First-principles data

ordered Sn₀.₅Si₀.₅O₂ [Cmmm], Ti replacing Sn, 1-in-4 replacement; HSE06; unit cell dimension a: 6.240 Å; lattice parameter b: 6.379 Å; c lattice constant: 2.893 Å; average distance from the dopant site to its 6 nearest neighbors: 1.950 Å; relative change in volume per atom: -1.989 %
Rh₂Sn intermetallic [Pnma]; r2SCAN; unit cell dimension a: 5.548 Å; lattice parameter b: 4.223 Å; c lattice constant: 8.052 Å; crystallographic density D_x: 11.43 g/cm^3; mean nearest-neighbour (NN) spacing: 2.655 Å; shortest interatomic distance: 2.643 Å [experimental value: a = 5.52, b = 4.221, c = 8.209 Å (diffraction, on the paper's own axes)]
iron aluminum germanide Fe₃AlGe [R3̄m], (101̄1) surface, t_film = 4.2 Å; r2SCAN (remark: doubtful); surface energy: 1.71 J/m²
rubidium potassium thallium iodide Rb₂KTlI₄ [P2/m], neutral vacant Tl site, supercell of 32 atoms; HSE06 (remark: doubtful: the run may have ended in a false, metastable or unconverged electronic or spin state); calculated gap between the highest occupied and lowest unoccupied levels: 0.000 eV